PBEsol run on CoCuSn4 in P4/mmm (remark: without LO-TO splitting) finished: highest Γ-point phonon frequency = 187 cm⁻¹
optB88-vdW run on rhombohedral ordered PbS₀.₂₅Se₀.₂₅Te₀.₅ in R3̄m, neutral point defect V_Se, supercell size: 32 atoms, reference: pure elements (remark: doubtful: it includes the strain energy of another functional's geometry) finished: E_form = 2.36 eV
r2SCAN run on AuCu3-type YSn₃ finished: lattice constant a = 4.697 Å, calculated density = 7.132 g cm⁻³, average nearest-neighbour interatomic distance = 3.321 Å, shortest interatomic distance = 3.321 Å; vs lab value: a = 4.667 Å (experimental value quoted from Kawashima et al.)
HSEsol run on monoclinic Nb₂Mo₃S₇Se₃ in Cm finished: density of electronic states g(E) within roughly 0.4 eV on either side of the Fermi level = 0.165 states/eV per atom
DD-PBE0 run on rhombohedral gallium aluminum arsenide Ga₆AlAs₇ in R3 finished: theoretical width of the largest electronic gap close to E_F = 1.288 eV, theoretical energy gap between occupied and unoccupied states = 1.288 eV
r2SCAN+D4 run on orthorhombic Cu₂SiS₃ in Cmc2₁, (110) surface, d_slab = 16.3 Å finished: theoretical direct band gap = 1.836 eV; vs lab value: bulk Cu2SiS3 (Cc): band gap 2.56 eV (powder)
r2SCAN+D3(BJ)-ATM run on A15 Nb₃Si, point defect Cd_Nb, 1 out of 24 finished: ΔE_sub = 1.11 eV
PBEsol run on CoNi5 in P2/m, (001) surface, 12.0 Å film finished: WF = 5.13 eV
PET-MAD-S 1.6 (machine-learned potential) run on rhombohedral yttrium hafnium phosphide YHfP₂ in R3̄m, (112̄0) surface, d_slab = 3.8 Å finished: surface formation energy = 1.40 J/m2
PBEsol run on Pt5SnSb in P4/mmm finished: density of electronic states g(E) within roughly 0.4 eV on either side of the Fermi level = 0.389 states/eV per atom
PBEsol+DMFT run on tetragonal Y-Rh-Ni-Ga compound YRh₄NiGa₂ in P4/mmm finished: max. long-lived d moment (PM state) = 0.648 Bohr magnetons, maximum instantaneous local moment of a d shell = 1.190 Bohr magnetons
HSE06 run on orthorhombic Pt-Ni-Al compound PtNi₅Al₆ in Cmmm, (010) surface, d_slab = 12.3 Å (remark: doubtful: it includes the strain energy of another functional's geometry) finished: surface formation energy = 1.73 J/m2